Simulation summary

formula	symmetry	functional	result	measured
cubic nickel diphosphide	Pa-3, cubic	DFT-r2SCAN	average linear coefficient of thermal expansion (CTE) at 100 K 2.3 10⁻⁶/K; average linear coefficient of thermal expansion (CTE) at 200 K 5.8 10⁻⁶/K; average linear coefficient of thermal expansion (CTE) at 300 K 7.3 10⁻⁶/K; average linear coefficient of thermal expansion (CTE) at 400 K 8.0 10⁻⁶/K; average linear coefficient of thermal expansion (CTE) at 500 K 8.3 10⁻⁶/K; average linear coefficient of thermal expansion (CTE) at 700 K 8.6 10⁻⁶/K	-
rock salt calcium sulphide	Fm-3m, cubic	DFT-r2SCAN	average linear coefficient of thermal expansion (CTE) at 1000 K 14.3 10⁻⁶/K; average linear coefficient of thermal expansion (CTE) at 1300 K 14.3 10⁻⁶/K	-
tetradymite-type Bi₂Te₂Se	-	r²SCAN+rVV10	average linear coefficient of thermal expansion (CTE) at 100 K 11.9 10⁻⁶/K; average linear coefficient of thermal expansion (CTE) at 200 K 13.1 10⁻⁶/K; average linear coefficient of thermal expansion (CTE) at 300 K 13.3 10⁻⁶/K; average linear coefficient of thermal expansion (CTE) at 400 K 13.4 10⁻⁶/K; average linear coefficient of thermal expansion (CTE) at 500 K 13.4 10⁻⁶/K; average linear coefficient of thermal expansion (CTE) at 700 K 13.5 10⁻⁶/K	-
3C-silicon carbide	-	DFT-r2SCAN	average linear coefficient of thermal expansion (CTE) at 1000 K 5.0 10⁻⁶/K; average linear coefficient of thermal expansion (CTE) at 1300 K 5.2 10⁻⁶/K	-
chalcopyrite BeSnP₂	-	DFT-r2SCAN	average linear coefficient of thermal expansion (CTE) at 100 K 1.1 10⁻⁶/K; average linear coefficient of thermal expansion (CTE) at 200 K 3.9 10⁻⁶/K; average linear coefficient of thermal expansion (CTE) at 300 K 5.5 10⁻⁶/K; average linear coefficient of thermal expansion (CTE) at 400 K 6.3 10⁻⁶/K; average linear coefficient of thermal expansion (CTE) at 500 K 6.7 10⁻⁶/K; average linear coefficient of thermal expansion (CTE) at 700 K 7.2 10⁻⁶/K	-
Bi₃SbTe₆	R-3m, rhombohedral	r²SCAN+rVV10	average linear coefficient of thermal expansion (CTE) at 100 K 12.7 10⁻⁶/K; average linear coefficient of thermal expansion (CTE) at 200 K 13.8 10⁻⁶/K; average linear coefficient of thermal expansion (CTE) at 300 K 14.0 10⁻⁶/K; average linear coefficient of thermal expansion (CTE) at 400 K 14.1 10⁻⁶/K; average linear coefficient of thermal expansion (CTE) at 500 K 14.2 10⁻⁶/K; average linear coefficient of thermal expansion (CTE) at 700 K 14.2 10⁻⁶/K	-
B2 nickel monoaluminide	-	DFT-r2SCAN	average linear coefficient of thermal expansion (CTE) at 100 K 5.8 10⁻⁶/K; average linear coefficient of thermal expansion (CTE) at 200 K 9.9 10⁻⁶/K; average linear coefficient of thermal expansion (CTE) at 300 K 11.4 10⁻⁶/K; average linear coefficient of thermal expansion (CTE) at 400 K 12.0 10⁻⁶/K; average linear coefficient of thermal expansion (CTE) at 500 K 12.3 10⁻⁶/K; average linear coefficient of thermal expansion (CTE) at 700 K 12.6 10⁻⁶/K	linear thermal expansion coefficient 14.8 10⁻⁶/K (mean up to 800 C)
vanadium digermanide	P6₂22, hexagonal	DFT-r2SCAN	average linear coefficient of thermal expansion (CTE) at 100 K 7.2 10⁻⁶/K; average linear coefficient of thermal expansion (CTE) at 200 K 11.1 10⁻⁶/K; average linear coefficient of thermal expansion (CTE) at 300 K 12.1 10⁻⁶/K; average linear coefficient of thermal expansion (CTE) at 400 K 12.5 10⁻⁶/K; average linear coefficient of thermal expansion (CTE) at 500 K 12.7 10⁻⁶/K; average linear coefficient of thermal expansion (CTE) at 700 K 12.8 10⁻⁶/K	-
Ag₂AlBS₄	I-4, tetragonal	DFT-r2SCAN	average linear coefficient of thermal expansion (CTE) at 100 K 3.6 10⁻⁶/K; average linear coefficient of thermal expansion (CTE) at 200 K 6.4 10⁻⁶/K; average linear coefficient of thermal expansion (CTE) at 300 K 7.8 10⁻⁶/K; average linear coefficient of thermal expansion (CTE) at 400 K 8.4 10⁻⁶/K; average linear coefficient of thermal expansion (CTE) at 500 K 8.8 10⁻⁶/K; average linear coefficient of thermal expansion (CTE) at 700 K 9.1 10⁻⁶/K	-
BaAgBi	P6₃/mmc, hexagonal	r²SCAN+rVV10	average linear coefficient of thermal expansion (CTE) at 100 K 12.8 10⁻⁶/K; average linear coefficient of thermal expansion (CTE) at 200 K 14.2 10⁻⁶/K; average linear coefficient of thermal expansion (CTE) at 300 K 14.5 10⁻⁶/K; average linear coefficient of thermal expansion (CTE) at 400 K 14.6 10⁻⁶/K; average linear coefficient of thermal expansion (CTE) at 500 K 14.7 10⁻⁶/K; average linear coefficient of thermal expansion (CTE) at 700 K 14.7 10⁻⁶/K	-
hexagonal GeSb2Te4	R-3m	r²SCAN+rVV10	average linear coefficient of thermal expansion (CTE) at 100 K 18.8 10⁻⁶/K; average linear coefficient of thermal expansion (CTE) at 200 K 20.0 10⁻⁶/K; average linear coefficient of thermal expansion (CTE) at 300 K 21.0 10⁻⁶/K; average linear coefficient of thermal expansion (CTE) at 400 K 21.0 10⁻⁶/K; average linear coefficient of thermal expansion (CTE) at 500 K 21.0 10⁻⁶/K; average linear coefficient of thermal expansion (CTE) at 700 K 21.0 10⁻⁶/K	GeSb2Te4 (alloy, 21-layer polytype, R-3m): linear thermal expansion coefficient 16.7 10⁻⁶/K (295 K, synchrotron powder X-ray diffraction)
Fe2P-type Pd₂Ge	-	DFT-r2SCAN	average linear coefficient of thermal expansion (CTE) at 100 K 11.1 10⁻⁶/K; average linear coefficient of thermal expansion (CTE) at 200 K 13.7 10⁻⁶/K; average linear coefficient of thermal expansion (CTE) at 300 K 14.3 10⁻⁶/K; average linear coefficient of thermal expansion (CTE) at 400 K 14.6 10⁻⁶/K; average linear coefficient of thermal expansion (CTE) at 500 K 14.7 10⁻⁶/K; average linear coefficient of thermal expansion (CTE) at 700 K 14.8 10⁻⁶/K	-
YbCd	Pm-3m	DFT-r2SCAN	average linear coefficient of thermal expansion (CTE) at 1000 K 17.7 10⁻⁶/K	-
HfTi₂N	Cmmm, orthorhombic	DFT-r2SCAN	average linear coefficient of thermal expansion (CTE) at 100 K 2.9 10⁻⁶/K; average linear coefficient of thermal expansion (CTE) at 200 K 5.0 10⁻⁶/K; average linear coefficient of thermal expansion (CTE) at 300 K 5.9 10⁻⁶/K; average linear coefficient of thermal expansion (CTE) at 400 K 6.4 10⁻⁶/K; average linear coefficient of thermal expansion (CTE) at 500 K 6.6 10⁻⁶/K; average linear coefficient of thermal expansion (CTE) at 700 K 6.8 10⁻⁶/K	-
tetragonal strontium tungstate	-	DFT-r2SCAN	average linear coefficient of thermal expansion (CTE) at 1000 K 13.2 10⁻⁶/K	-
calcium metatantalate	Pnma, orthorhombic	DFT-r2SCAN	average linear coefficient of thermal expansion (CTE) at 100 K 3.7 10⁻⁶/K; average linear coefficient of thermal expansion (CTE) at 200 K 6.7 10⁻⁶/K; average linear coefficient of thermal expansion (CTE) at 300 K 8.1 10⁻⁶/K; average linear coefficient of thermal expansion (CTE) at 400 K 8.8 10⁻⁶/K; average linear coefficient of thermal expansion (CTE) at 500 K 9.2 10⁻⁶/K; average linear coefficient of thermal expansion (CTE) at 700 K 9.6 10⁻⁶/K	-
Sn7GeO16	Immm	DFT-r2SCAN	average linear coefficient of thermal expansion (CTE) at 1000 K 5.8 10⁻⁶/K; average linear coefficient of thermal expansion (CTE) at 1300 K 5.9 10⁻⁶/K	-
ZnMnGeO₄	Pnma, orthorhombic	r²SCAN+U	average linear coefficient of thermal expansion (CTE) at 100 K 5.2 10⁻⁶/K; average linear coefficient of thermal expansion (CTE) at 200 K 8.8 10⁻⁶/K; average linear coefficient of thermal expansion (CTE) at 300 K 10.3 10⁻⁶/K; average linear coefficient of thermal expansion (CTE) at 400 K 11.0 10⁻⁶/K; average linear coefficient of thermal expansion (CTE) at 500 K 11.4 10⁻⁶/K; average linear coefficient of thermal expansion (CTE) at 700 K 11.8 10⁻⁶/K	-
Ca5Si3	I4/mcm	DFT-r2SCAN	average linear coefficient of thermal expansion (CTE) at 100 K 9.3 10⁻⁶/K; average linear coefficient of thermal expansion (CTE) at 200 K 13.1 10⁻⁶/K; average linear coefficient of thermal expansion (CTE) at 300 K 14.1 10⁻⁶/K; average linear coefficient of thermal expansion (CTE) at 400 K 14.4 10⁻⁶/K; average linear coefficient of thermal expansion (CTE) at 500 K 14.6 10⁻⁶/K; average linear coefficient of thermal expansion (CTE) at 700 K 14.6 10⁻⁶/K	-
ZrRhP	Pnma, orthorhombic	DFT-r2SCAN	average linear coefficient of thermal expansion (CTE) at 100 K 5.0 10⁻⁶/K; average linear coefficient of thermal expansion (CTE) at 200 K 7.8 10⁻⁶/K; average linear coefficient of thermal expansion (CTE) at 300 K 8.6 10⁻⁶/K; average linear coefficient of thermal expansion (CTE) at 400 K 9.0 10⁻⁶/K; average linear coefficient of thermal expansion (CTE) at 500 K 9.2 10⁻⁶/K; average linear coefficient of thermal expansion (CTE) at 700 K 9.3 10⁻⁶/K	-
ordered Mg₀.₇₅Zn₀.₂₅O	P4/mmm, tetragonal	DFT-r2SCAN	average linear coefficient of thermal expansion (CTE) at 1000 K 14.0 10⁻⁶/K; average linear coefficient of thermal expansion (CTE) at 1300 K 14.1 10⁻⁶/K	-
MnAl₂Te₄	I-42m, tetragonal	r²SCAN+rVV10	average linear coefficient of thermal expansion (CTE) at 1000 K 8.1 10⁻⁶/K; average linear coefficient of thermal expansion (CTE) at 1300 K 8.1 10⁻⁶/K	-
epsilon-Ag2V4O11	C2/m	DFT-r2SCAN	average linear coefficient of thermal expansion (CTE) at 100 K 12.4 10⁻⁶/K; average linear coefficient of thermal expansion (CTE) at 200 K 16.3 10⁻⁶/K; average linear coefficient of thermal expansion (CTE) at 300 K 17.7 10⁻⁶/K; average linear coefficient of thermal expansion (CTE) at 400 K 18.3 10⁻⁶/K; average linear coefficient of thermal expansion (CTE) at 500 K 18.6 10⁻⁶/K	-
Ru₇IrO₁₆	Immm, orthorhombic	DFT-r2SCAN	average linear coefficient of thermal expansion (CTE) at 100 K 0.9 10⁻⁶/K; average linear coefficient of thermal expansion (CTE) at 200 K 2.8 10⁻⁶/K; average linear coefficient of thermal expansion (CTE) at 300 K 4.3 10⁻⁶/K; average linear coefficient of thermal expansion (CTE) at 400 K 5.1 10⁻⁶/K; average linear coefficient of thermal expansion (CTE) at 500 K 5.5 10⁻⁶/K; average linear coefficient of thermal expansion (CTE) at 700 K 6.0 10⁻⁶/K	-
2H-NbSe2	P63/mmc	r²SCAN+rVV10	average linear coefficient of thermal expansion (CTE) at 1000 K 8.6 10⁻⁶/K; average linear coefficient of thermal expansion (CTE) at 1300 K 8.4 10⁻⁶/K	-
BaAu2S2	I41/amd	r²SCAN+rVV10	average linear coefficient of thermal expansion (CTE) at 100 K 6.7 10⁻⁶/K; average linear coefficient of thermal expansion (CTE) at 200 K 8.7 10⁻⁶/K; average linear coefficient of thermal expansion (CTE) at 300 K 9.2 10⁻⁶/K; average linear coefficient of thermal expansion (CTE) at 400 K 9.4 10⁻⁶/K; average linear coefficient of thermal expansion (CTE) at 500 K 9.5 10⁻⁶/K; average linear coefficient of thermal expansion (CTE) at 700 K 9.6 10⁻⁶/K	-
L21 Fe₂VSi	-	DFT-r2SCAN	average linear coefficient of thermal expansion (CTE) at 1000 K 9.6 10⁻⁶/K; average linear coefficient of thermal expansion (CTE) at 1300 K 9.7 10⁻⁶/K	-
CoRu₇	P-6m2, hexagonal	DFT-r2SCAN	average linear coefficient of thermal expansion (CTE) at 1000 K 8.0 10⁻⁶/K; average linear coefficient of thermal expansion (CTE) at 1300 K 8.2 10⁻⁶/K	-
scheelite hafnium germanate	-	DFT-r2SCAN	average linear coefficient of thermal expansion (CTE) at 100 K 1.7 10⁻⁶/K; average linear coefficient of thermal expansion (CTE) at 200 K 3.5 10⁻⁶/K; average linear coefficient of thermal expansion (CTE) at 300 K 4.7 10⁻⁶/K; average linear coefficient of thermal expansion (CTE) at 400 K 5.4 10⁻⁶/K; average linear coefficient of thermal expansion (CTE) at 500 K 5.8 10⁻⁶/K; average linear coefficient of thermal expansion (CTE) at 700 K 6.2 10⁻⁶/K	-
iron sesquioxide	Ia-3, cubic	r²SCAN+U	average linear coefficient of thermal expansion (CTE) at 1000 K 9.4 10⁻⁶/K; average linear coefficient of thermal expansion (CTE) at 1300 K 9.5 10⁻⁶/K	-
ScRu2	P63/mmc	DFT-r2SCAN	average linear coefficient of thermal expansion (CTE) at 1000 K 8.6 10⁻⁶/K	-
gamma-MoNi₃	-	DFT-r2SCAN	average linear coefficient of thermal expansion (CTE) at 100 K 4.8 10⁻⁶/K; average linear coefficient of thermal expansion (CTE) at 200 K 7.9 10⁻⁶/K; average linear coefficient of thermal expansion (CTE) at 300 K 8.8 10⁻⁶/K; average linear coefficient of thermal expansion (CTE) at 400 K 9.1 10⁻⁶/K; average linear coefficient of thermal expansion (CTE) at 500 K 9.3 10⁻⁶/K; average linear coefficient of thermal expansion (CTE) at 700 K 9.5 10⁻⁶/K	-